Calculated properties

formula & symmetry & case & method & volume [A^3/atom] & experimental value \\
\hline
monoclinic GePb₂Se₄ & P2₁/m & - & HSE06 hybrid DFT & 28.7 & - \\
monoclinic Na₂Pt₄S₅Se & Cm & - & DFT (PBEsol) & 20.7 & - \\
monoclinic Co₄Cu₅Ni & P2/m & - & EAM (force field) & 11.4 & - \\
orthorhombic In₂W₃O₁₂ (indium(III) tungstate) & Pbcn & -1.5% biaxial strain in the (001) plane & DFT (PBEsol) & 18.5 & unstrained In2W3O12 (Pbcn): volume 18.38 Å³/atom (diffraction) \\
hexagonal Au₂InSb₂ & P6₃/mmc & - & DFT (PBEsol) & 24.0 & - \\
trigonal HfO₆ScTa & P3̄1c & -0.75% biaxial strain in the (0001) plane & HSE06 hybrid DFT & 12.0 & - \\
rhombohedral Al₂Ga₂N₇Sc₃ & R3m & +2.4% uniaxial strain along [11-20] & HSE06 hybrid DFT & 10.0 & - \\
WCo2Ni & P4/mmm & +1.2% uniaxial strain along [001] & DFT (PBEsol) & 11.3 & - \\
tetragonal RuTa₈ & I4/mmm & -3% biaxial strain in the (100) plane & PET-OMAD-S (machine-learned potential) & 16.7 & - \\
CuMoO4 & C2/c & - & r2SCAN meta-GGA & 11.6 & CuMoO4 (P-1): volume 11.13 Å³/atom (diffraction) \\
monoclinic BaCd₂Rb₂S₄ & C2/m & - & r2SCAN meta-GGA & 31.0 & - \\
trigonal AsBaO₆V & P3̄1m & - & PET-MAD-S 1.6+D3(BJ) (machine-learned potential) & 13.5 & - \\